First-principles data

formula; symmetry; case; theory; remark; result; experimental value
orthorhombic aluminum arsenate; Cmmm, #65; temperature: 300; hybrid DFT (HSE06); -; "lattice thermal conductivity in its best direction at 300 K by the Boltzmann equation in HSE06 70.18 W/(m K); mean lattice thermal conductivity with one isotope of each element at 300 K by the Boltzmann equation in HSE06 50.34 W/(m K); share of the heat-carrying phonons' scattering that is by four-phonon collisions at 300 K by the Boltzmann equation in HSE06 4.0 %; free path beyond which half of the heat is carried at 300 K by the Boltzmann equation in HSE06 76.0 nm; lattice thermal conductivity along a at 300 K by the Boltzmann equation in HSE06 54.32 W/(m K); lattice thermal conductivity along b at 300 K by the Boltzmann equation in HSE06 26.22 W/(m K)"; -
Hg2GeSiP4; I-4; -; hybrid DFT (HSE06); -; lattice thermal conductivity in its best direction at 300 K by the Boltzmann equation in HSE06 3.89 W/(m K); -
orthorhombic calcium nitride; Pbca, #61; temperature: 300; hybrid DFT (HSE06); -; "lattice thermal conductivity in its best direction at 300 K by the Boltzmann equation in HSE06 4.95 W/(m K); mean lattice thermal conductivity with one isotope of each element at 300 K by the Boltzmann equation in HSE06 4.56 W/(m K); share of the heat-carrying phonons' scattering that is by four-phonon collisions at 300 K by the Boltzmann equation in HSE06 3.0 %; free path beyond which half of the heat is carried at 300 K by the Boltzmann equation in HSE06 31.5 nm; lattice thermal conductivity along a at 300 K by the Boltzmann equation in HSE06 4.95 W/(m K); lattice thermal conductivity along b at 300 K by the Boltzmann equation in HSE06 4.39 W/(m K)"; -
monoclinic calcium pyrovanadate; P2_1/c, #14; temperature: 300; hybrid DFT (HSE06); -; "lattice thermal conductivity in its best direction at 300 K by the Boltzmann equation in HSE06 2.27 W/(m K); mean lattice thermal conductivity with one isotope of each element at 300 K by the Boltzmann equation in HSE06 1.96 W/(m K); share of the heat-carrying phonons' scattering that is by four-phonon collisions at 300 K by the Boltzmann equation in HSE06 15.8 %; free path beyond which half of the heat is carried at 300 K by the Boltzmann equation in HSE06 19.6 nm; lattice thermal conductivity along a at 300 K by the Boltzmann equation in HSE06 2.22 W/(m K); lattice thermal conductivity along b at 300 K by the Boltzmann equation in HSE06 1.67 W/(m K)"; -
monoclinic Pd2Ga2O7 (palladium gallium oxide); C2/m, #12; temperature: 300; hybrid DFT (HSE06); -; "lattice thermal conductivity in its best direction at 300 K by the Boltzmann equation in HSE06 43.16 W/(m K); mean lattice thermal conductivity with one isotope of each element at 300 K by the Boltzmann equation in HSE06 21.77 W/(m K); share of the heat-carrying phonons' scattering that is by four-phonon collisions at 300 K by the Boltzmann equation in HSE06 5.3 %; free path beyond which half of the heat is carried at 300 K by the Boltzmann equation in HSE06 73.5 nm; lattice thermal conductivity along a at 300 K by the Boltzmann equation in HSE06 4.55 W/(m K); lattice thermal conductivity along b at 300 K by the Boltzmann equation in HSE06 43.16 W/(m K)"; -
CaSiTeO6; P-6c2; -; hybrid DFT (HSE06); -; lattice thermal conductivity in its best direction at 300 K by the Boltzmann equation in HSE06 21.89 W/(m K); -
perovskite KTO; -; temperature: 300; hybrid DFT (HSE06); -; "lattice thermal conductivity in its best direction at 300 K by the Boltzmann equation in HSE06 6.58 W/(m K); mean lattice thermal conductivity with one isotope of each element at 300 K by the Boltzmann equation in HSE06 6.60 W/(m K); share of the heat-carrying phonons' scattering that is by four-phonon collisions at 300 K by the Boltzmann equation in HSE06 31.3 %; free path beyond which half of the heat is carried at 300 K by the Boltzmann equation in HSE06 3.7 nm; lattice thermal conductivity along a at 300 K by the Boltzmann equation in HSE06 6.58 W/(m K); lattice thermal conductivity along b at 300 K by the Boltzmann equation in HSE06 6.58 W/(m K)"; thermal conductivity = 13.1 W/(m K) (300 K)
hexagonal La4BaSi3O13; P6_3, #173; temperature: 300; hybrid DFT (HSE06); -; "lattice thermal conductivity in its best direction at 300 K by the Boltzmann equation in HSE06 1.39 W/(m K); mean lattice thermal conductivity with one isotope of each element at 300 K by the Boltzmann equation in HSE06 1.40 W/(m K); share of the heat-carrying phonons' scattering that is by four-phonon collisions at 300 K by the Boltzmann equation in HSE06 21.0 %; free path beyond which half of the heat is carried at 300 K by the Boltzmann equation in HSE06 18.5 nm; lattice thermal conductivity along a at 300 K by the Boltzmann equation in HSE06 1.39 W/(m K); lattice thermal conductivity along b at 300 K by the Boltzmann equation in HSE06 1.39 W/(m K)"; -
AlBO3; Cmcm; temperature: 300; hybrid DFT (HSE06); -; "lattice thermal conductivity in its best direction at 300 K by the Boltzmann equation in HSE06 46.97 W/(m K); mean lattice thermal conductivity with one isotope of each element at 300 K by the Boltzmann equation in HSE06 33.64 W/(m K); share of the heat-carrying phonons' scattering that is by four-phonon collisions at 300 K by the Boltzmann equation in HSE06 4.9 %; free path beyond which half of the heat is carried at 300 K by the Boltzmann equation in HSE06 37.9 nm; lattice thermal conductivity along a at 300 K by the Boltzmann equation in HSE06 46.97 W/(m K); lattice thermal conductivity along b at 300 K by the Boltzmann equation in HSE06 27.46 W/(m K)"; -
cubic ordered In0.25Al0.75As; P-43m, #215; temperature: 300; hybrid DFT (HSE06); -; "lattice thermal conductivity in its best direction at 300 K by the Boltzmann equation in HSE06 31.21 W/(m K); mean lattice thermal conductivity with one isotope of each element at 300 K by the Boltzmann equation in HSE06 31.30 W/(m K); share of the heat-carrying phonons' scattering that is by four-phonon collisions at 300 K by the Boltzmann equation in HSE06 12.7 %; free path beyond which half of the heat is carried at 300 K by the Boltzmann equation in HSE06 291.1 nm; lattice thermal conductivity along a at 300 K by the Boltzmann equation in HSE06 31.21 W/(m K); lattice thermal conductivity along b at 300 K by the Boltzmann equation in HSE06 31.21 W/(m K)"; -
rhombohedral Mg16Cr3S19 (magnesium chromium sulfide); R3, #146; temperature: 300; hybrid DFT (HSE06); without scattering by spins; "lattice thermal conductivity in its best direction at 300 K by the Boltzmann equation in HSE06 4.49 W/(m K); mean lattice thermal conductivity with one isotope of each element at 300 K by the Boltzmann equation in HSE06 4.45 W/(m K); lattice thermal conductivity along a at 300 K by the Boltzmann equation in HSE06 4.39 W/(m K); lattice thermal conductivity along b at 300 K by the Boltzmann equation in HSE06 4.39 W/(m K); lattice thermal conductivity along c at 300 K by the Boltzmann equation in HSE06 4.49 W/(m K)"; -
monoclinic actinium oxide; C2/m, #12; temperature: 300; hybrid DFT (HSE06); -; "lattice thermal conductivity in its best direction at 300 K by the Boltzmann equation in HSE06 1.58 W/(m K); mean lattice thermal conductivity with one isotope of each element at 300 K by the Boltzmann equation in HSE06 1.32 W/(m K); share of the heat-carrying phonons' scattering that is by four-phonon collisions at 300 K by the Boltzmann equation in HSE06 20.8 %; free path beyond which half of the heat is carried at 300 K by the Boltzmann equation in HSE06 4.2 nm; lattice thermal conductivity along a at 300 K by the Boltzmann equation in HSE06 1.08 W/(m K); lattice thermal conductivity along b at 300 K by the Boltzmann equation in HSE06 1.58 W/(m K)"; -
hexagonal barium nickelate; P6_3cm, #185; temperature: 300; hybrid DFT (HSE06); -; "lattice thermal conductivity in its best direction at 300 K by the Boltzmann equation in HSE06 39.14 W/(m K); mean lattice thermal conductivity with one isotope of each element at 300 K by the Boltzmann equation in HSE06 16.20 W/(m K); share of the heat-carrying phonons' scattering that is by four-phonon collisions at 300 K by the Boltzmann equation in HSE06 9.0 %; free path beyond which half of the heat is carried at 300 K by the Boltzmann equation in HSE06 19.1 nm; lattice thermal conductivity along a at 300 K by the Boltzmann equation in HSE06 2.38 W/(m K); lattice thermal conductivity along b at 300 K by the Boltzmann equation in HSE06 2.38 W/(m K)"; -
triclinic CoAl5B6O18; P-1, #2; temperature: 300; hybrid DFT (HSE06); -; "lattice thermal conductivity in its best direction at 300 K by the Boltzmann equation in HSE06 34.97 W/(m K); mean lattice thermal conductivity with one isotope of each element at 300 K by the Boltzmann equation in HSE06 33.48 W/(m K); share of the heat-carrying phonons' scattering that is by four-phonon collisions at 300 K by the Boltzmann equation in HSE06 2.2 %; free path beyond which half of the heat is carried at 300 K by the Boltzmann equation in HSE06 53.4 nm; lattice thermal conductivity along a at 300 K by the Boltzmann equation in HSE06 34.58 W/(m K); lattice thermal conductivity along b at 300 K by the Boltzmann equation in HSE06 34.95 W/(m K)"; -
tetragonal Ga2LiAsSe2; I-4m2, #119; temperature: 300; hybrid DFT (HSE06); -; "lattice thermal conductivity in its best direction at 300 K by the Boltzmann equation in HSE06 22.63 W/(m K); mean lattice thermal conductivity with one isotope of each element at 300 K by the Boltzmann equation in HSE06 18.42 W/(m K); share of the heat-carrying phonons' scattering that is by four-phonon collisions at 300 K by the Boltzmann equation in HSE06 13.0 %; free path beyond which half of the heat is carried at 300 K by the Boltzmann equation in HSE06 129.5 nm; lattice thermal conductivity along a at 300 K by the Boltzmann equation in HSE06 22.63 W/(m K); lattice thermal conductivity along b at 300 K by the Boltzmann equation in HSE06 22.63 W/(m K)"; -
KNa5AlAs3; P-1; -; hybrid DFT (HSE06); -; lattice thermal conductivity in its best direction at 300 K by the Boltzmann equation in HSE06 0.76 W/(m K); -
Bi3CdGe3As5O24; P3; temperature: 300; hybrid DFT (HSE06); -; "lattice thermal conductivity in its best direction at 300 K by the Boltzmann equation in HSE06 7.00 W/(m K); mean lattice thermal conductivity with one isotope of each element at 300 K by the Boltzmann equation in HSE06 5.58 W/(m K); share of the heat-carrying phonons' scattering that is by four-phonon collisions at 300 K by the Boltzmann equation in HSE06 6.0 %; free path beyond which half of the heat is carried at 300 K by the Boltzmann equation in HSE06 16.2 nm; lattice thermal conductivity along a at 300 K by the Boltzmann equation in HSE06 7.00 W/(m K); lattice thermal conductivity along b at 300 K by the Boltzmann equation in HSE06 7.00 W/(m K)"; -
rhombohedral scandia; R-3c, #167; temperature: 300; hybrid DFT (HSE06); -; "lattice thermal conductivity in its best direction at 300 K by the Boltzmann equation in HSE06 15.85 W/(m K); mean lattice thermal conductivity with one isotope of each element at 300 K by the Boltzmann equation in HSE06 15.83 W/(m K); share of the heat-carrying phonons' scattering that is by four-phonon collisions at 300 K by the Boltzmann equation in HSE06 3.6 %; free path beyond which half of the heat is carried at 300 K by the Boltzmann equation in HSE06 50.2 nm; lattice thermal conductivity along a at 300 K by the Boltzmann equation in HSE06 15.81 W/(m K); lattice thermal conductivity along b at 300 K by the Boltzmann equation in HSE06 15.81 W/(m K)"; Sc2O3 (bixbyite, Ia-3): thermal conductivity = 17 W/(m K) (298 K)
BeCo2O4; Fd-3m; temperature: 300; hybrid DFT (HSE06); -; "lattice thermal conductivity in its best direction at 300 K by the Boltzmann equation in HSE06 75.62 W/(m K); mean lattice thermal conductivity with one isotope of each element at 300 K by the Boltzmann equation in HSE06 75.76 W/(m K); share of the heat-carrying phonons' scattering that is by four-phonon collisions at 300 K by the Boltzmann equation in HSE06 1.9 %; free path beyond which half of the heat is carried at 300 K by the Boltzmann equation in HSE06 108.8 nm; lattice thermal conductivity along a at 300 K by the Boltzmann equation in HSE06 75.62 W/(m K); lattice thermal conductivity along b at 300 K by the Boltzmann equation in HSE06 75.62 W/(m K)"; -
orthorhombic CuPtO2 (copper platinum oxide); Pmna, #53; temperature: 300; hybrid DFT (HSE06); without scattering by spins; "lattice thermal conductivity in its best direction at 300 K by the Boltzmann equation in HSE06 71.77 W/(m K); mean lattice thermal conductivity with one isotope of each element at 300 K by the Boltzmann equation in HSE06 68.10 W/(m K); lattice thermal conductivity along a at 300 K by the Boltzmann equation in HSE06 71.77 W/(m K); lattice thermal conductivity along b at 300 K by the Boltzmann equation in HSE06 56.39 W/(m K); lattice thermal conductivity along c at 300 K by the Boltzmann equation in HSE06 71.02 W/(m K)"; -
orthorhombic LuCuO3 (lutetium copper oxide); Pnma, #62; -; hybrid DFT (HSE06); -; lattice thermal conductivity in its best direction at 300 K by the Boltzmann equation in HSE06 9.67 W/(m K); -
RbCuO; I4/mmm; temperature: 300; hybrid DFT (HSE06); -; "lattice thermal conductivity in its best direction at 300 K by the Boltzmann equation in HSE06 1.48 W/(m K); mean lattice thermal conductivity with one isotope of each element at 300 K by the Boltzmann equation in HSE06 1.46 W/(m K); share of the heat-carrying phonons' scattering that is by four-phonon collisions at 300 K by the Boltzmann equation in HSE06 13.4 %; free path beyond which half of the heat is carried at 300 K by the Boltzmann equation in HSE06 13.3 nm; lattice thermal conductivity along a at 300 K by the Boltzmann equation in HSE06 1.45 W/(m K); lattice thermal conductivity along b at 300 K by the Boltzmann equation in HSE06 1.45 W/(m K)"; -
triclinic Re2Mo10ThPbSe4S12; P-1, #2; temperature: 300; hybrid DFT (HSE06); -; "lattice thermal conductivity in its best direction at 300 K by the Boltzmann equation in HSE06 1.65 W/(m K); mean lattice thermal conductivity with one isotope of each element at 300 K by the Boltzmann equation in HSE06 1.30 W/(m K); share of the heat-carrying phonons' scattering that is by four-phonon collisions at 300 K by the Boltzmann equation in HSE06 7.6 %; free path beyond which half of the heat is carried at 300 K by the Boltzmann equation in HSE06 14.1 nm; lattice thermal conductivity along a at 300 K by the Boltzmann equation in HSE06 1.43 W/(m K); lattice thermal conductivity along b at 300 K by the Boltzmann equation in HSE06 1.44 W/(m K)"; -
orthorhombic MgZn2O3 (magnesium zinc oxide); Cmc2_1, #36; temperature: 300; hybrid DFT (HSE06); -; "lattice thermal conductivity in its best direction at 300 K by the Boltzmann equation in HSE06 33.03 W/(m K); mean lattice thermal conductivity with one isotope of each element at 300 K by the Boltzmann equation in HSE06 31.38 W/(m K); share of the heat-carrying phonons' scattering that is by four-phonon collisions at 300 K by the Boltzmann equation in HSE06 5.6 %; free path beyond which half of the heat is carried at 300 K by the Boltzmann equation in HSE06 171.1 nm; lattice thermal conductivity along a at 300 K by the Boltzmann equation in HSE06 27.46 W/(m K); lattice thermal conductivity along b at 300 K by the Boltzmann equation in HSE06 28.29 W/(m K)"; -